Calculated properties

[DFT (PBE)] HfZrMo4N6 (R3), +0.8% biaxial strain in the (0001) plane: atomic volume = 10.9 Å³ per atom
[PBE+D3(BJ)] In2Zn3S6 (P3m1): frequency of the lowest Γ-point optical mode (negative values denote imaginary frequencies) = 29.85 1/cm
[DFT (PBEsol)] AlIn2As2Sb (P3m1), pressurized to 2 GPa (remark: without LO-TO splitting): highest-frequency Γ mode without LO–TO splitting = 315 1/cm
[DFT (PBE)] NiMnP2 (P-3m1), fixed MnNiAs2 cell (remark: doubtful): mean Fermi velocity ⟨vF⟩ = 4.551 10⁵ m/s
[HSE06@PBE] Zr2LaRbO6 (Amm2): theoretical band gap = 5.16 eV
[EAM (force field)] hcp Ru (P63/mmc), -1% biaxial strain in the (0001) plane (remark: without LO-TO splitting): highest-frequency Γ mode without LO–TO splitting = 325 1/cm
[r2SCAN meta-GGA] Sn2WZrSe4S4 (C2/m): cell parameter a = 12.91 Å, unit-cell parameter b = 7.764 Å, lattice constant c = 7.238 Å, crystallographic density Dx = 5.222 g/cm³, nearest-neighbor distance averaged over all atoms = 2.539 Å, β angle of the conventional unit cell = 123.0 deg
[PET-MAD-S 1.6 (machine-learned potential)] ZrSiC2 (Cm), ε_[001] = -2%, uniaxial: atomic volume = 12.1 Å³ per atom
[DFT (PBE)] In8P5As3 (Pm) (remark: doubtful: the gap is so narrow that the bands may be crossed or inverted): theoretical direct gap Eg,dir = 0.046 eV
[DFT-LDA] GaYN2 (P-4m2): theoretical direct gap Eg,dir = 1.600 eV
[PET-OMat-S (machine-learned potential)] NaSbTe2 (R-3m): E − E(P3m1) = -112.7 meV/atom
[DFT (PBE)] TaB2 (P63/mmc): atomic volume = 9.8 Å³ per atom [measured: TaB2 (P6/mmm): volume = 8.98 Å³/atom (diffraction)]